DFT results

When WMo3N4 (P2/m) is calculated with PET-OMAD-S (machine-learned potential) (remark: without LO-TO splitting), the highest-frequency Γ mode without LO–TO splitting is 628 cm-1.
When SnHf6Ge7 (C2/m) is calculated with PET-OMat-S (machine-learned potential) (remark: doubtful: it relaxed to a cell whose proportions differ from the given one's by over 8%; without LO-TO splitting), the highest-frequency Γ mode without LO–TO splitting is 207 cm-1.
We ran PET-OMAD-S (machine-learned potential) on CdZnSeTe (P3m1) (remark: without LO-TO splitting) and found that its highest-frequency Γ mode without LO–TO splitting is 183 cm-1.
When vacancy-ordered double perovskite Cs2SnI6 is calculated with MACE-MPA-0 (machine-learned potential) (remark: without LO-TO splitting), the highest-frequency Γ mode without LO–TO splitting is 148 cm-1.
We ran DFT (LDA) on galena (PbS) (remark: without LO-TO splitting) and found that its highest-frequency Γ mode without LO–TO splitting is 59 cm-1. In the lab, PbS (Fm-3m) shows a highest zone-centre phonon of 65.04 cm⁻¹ (300 K, zone-centre TO phonon).
When Ga5AlP6 (C222) (-1.2% biaxial strain in the (001) plane) is calculated with DFT (PBEsol) (remark: without LO-TO splitting), the highest-frequency Γ mode without LO–TO splitting is 448 cm-1.
We ran PET-OMAD-S (machine-learned potential) on ZrVSi2 (Pmc21) (remark: without LO-TO splitting) and found that its highest-frequency Γ mode without LO–TO splitting is 465 cm-1.
When TlBiS2 (R-3m) (-2.4% uniaxial strain along [11-20]) is calculated with DFT (PBEsol) (remark: without LO-TO splitting), the highest-frequency Γ mode without LO–TO splitting is 240 cm-1.